compound & space group & system & functional & remark & result & experiment \\
\hline
tetragonal TiWRuAl2 & No. 107 & [100] axis strained uniaxially by -1% & r²SCAN & - & cell length c 15.21 Å; density 8.713 g/cm³; average nearest-neighbor distance 2.631 Å; minimum first-shell distance around W 2.669 Å; longest W bond length in the first coordination shell 3.202 Å; mean lateral strain ε_lat 0.438 % & - \\
trigonal TaWMo2Te8 & No. 156 & - & rev-vdW-DF2 & doubtful & cell length c 28.02 Å & - \\
tetragonal KMgAs & No. 129 & (100)-plane biaxial strain: +3% & PBE & - & cell length c 8.105 Å; density 2.651 g/cm³; average nearest-neighbor distance 2.992 Å; minimum first-shell distance around K 3.528 Å; longest K bond length in the first coordination shell 3.760 Å; (100) out-of-plane strain -0.913 % & unstrained KMgAs (P4/nmm): a = 4.546, c = 7.716 Å \\
trigonal Al4TeSe2S & No. 156 & - & PBE+D3(BJ) & doubtful & cell length c 16.27 Å & - \\
rhombohedral bismuth nickelate (BiNiO3) & No. 161 & (11-20)-plane biaxial strain: +4.5% & PBE & - & cell length c 14.03 Å; density 8.490 g/cm³; average nearest-neighbor distance 2.051 Å; minimum first-shell distance around Ni 1.952 Å; longest Ni bond length in the first coordination shell 2.097 Å; (11-20) out-of-plane strain -3.872 % & - \\
MgGeTi2O6 & R3 & +3% biaxial strain in the (11-20) plane & PBEsol & - & cell length c 14.65 Å; density 4.263 g/cm³; average nearest-neighbor distance 1.916 Å; minimum first-shell distance around O 1.847 Å; longest O bond length in the first coordination shell 2.556 Å; (11-20) out-of-plane strain -2.499 % & - \\
tetragonal perovskite barium titanate & - & (100)-plane biaxial strain: -0.75% & PBEsol & - & cell length c 4.022 Å; density 6.163 g/cm³; average nearest-neighbor distance 2.084 Å; minimum first-shell distance around Ti 1.847 Å; longest Ti bond length in the first coordination shell 2.175 Å; (100) out-of-plane strain 0.513 % & unstrained BaTiO3 (P4mm): density 6.08 g/cm³; unstrained BaTiO3 (tetragonal, P4mm): a = 3.994, c = 4.022 Å (polycrystal, X-ray diffraction) \\
rhombohedral Co4GeSi3 & No. 146 & (10-10)-plane biaxial strain: +2% & PBEsol & - & cell length c 7.866 Å; density 7.298 g/cm³; average nearest-neighbor distance 2.314 Å; minimum first-shell distance around Si 2.284 Å; longest Si bond length in the first coordination shell 2.824 Å; (10-10) out-of-plane strain -1.446 % & - \\
MgHgSe2 & R3m & -2% biaxial strain in the (10-10) plane & LDA & - & cell length c 20.07 Å; density 6.052 g/cm³; average nearest-neighbor distance 2.554 Å; minimum first-shell distance around Hg 2.608 Å; longest Hg bond length in the first coordination shell 2.625 Å; (10-10) out-of-plane strain 2.246 % & - \\
tetragonal HfZr4N5 & No. 87 & (100)-plane biaxial strain: +3.6% & PBE & - & cell length c 4.751 Å; density 8.030 g/cm³; average nearest-neighbor distance 2.261 Å; minimum first-shell distance around N 2.235 Å; longest N bond length in the first coordination shell 2.390 Å; (100) out-of-plane strain -1.877 % & - \\
tetragonal InY2AlN4 & No. 115 & [100] axis strained uniaxially by +0.5% & PBE & - & cell length c 8.687 Å; density 5.123 g/cm³; average nearest-neighbor distance 2.136 Å; minimum first-shell distance around Al 1.961 Å; longest Al bond length in the first coordination shell 1.969 Å; mean lateral strain ε_lat -0.250 % & - \\
hexagonal Fe2CoNi & No. 187 & - & PBEsol & doubtful & cell length c 8.109 Å & - \\
trigonal CaAgGaSb2 & No. 156 & (10-10)-plane biaxial strain: +1% & PBEsol & - & cell length c 7.434 Å; density 5.812 g/cm³; average nearest-neighbor distance 2.802 Å; minimum first-shell distance around Ga 2.691 Å; longest Ga bond length in the first coordination shell 2.814 Å; (10-10) out-of-plane strain -1.126 % & - \\
tetragonal PZT 50/50 (Pb2ZrTiO6) & No. 87 & (110)-plane biaxial strain: +2% & PBEsol & - & cell length c 8.282 Å; density 8.100 g/cm³; average nearest-neighbor distance 2.114 Å; minimum first-shell distance around O 1.931 Å; longest O bond length in the first coordination shell 2.126 Å; (110) out-of-plane strain -1.398 % & - \\
tetragonal tungsten disilicide & No. 139 & (100)-plane biaxial strain: -1.5% & PBE & - & cell length c 7.759 Å; density 9.909 g/cm³; average nearest-neighbor distance 2.580 Å; minimum first-shell distance around W 2.593 Å; longest W bond length in the first coordination shell 2.616 Å; (100) out-of-plane strain 0.802 % & unstrained WSi2 (C11b, I4/mmm): density 9870 kg/m³; unstrained WSi2 (tetragonal, I4/mmm): c = 7.868 Å \\
hexagonal PbZnS2 & No. 187 & - & rev-vdW-DF2 & doubtful & cell length c 17.00 Å & - \\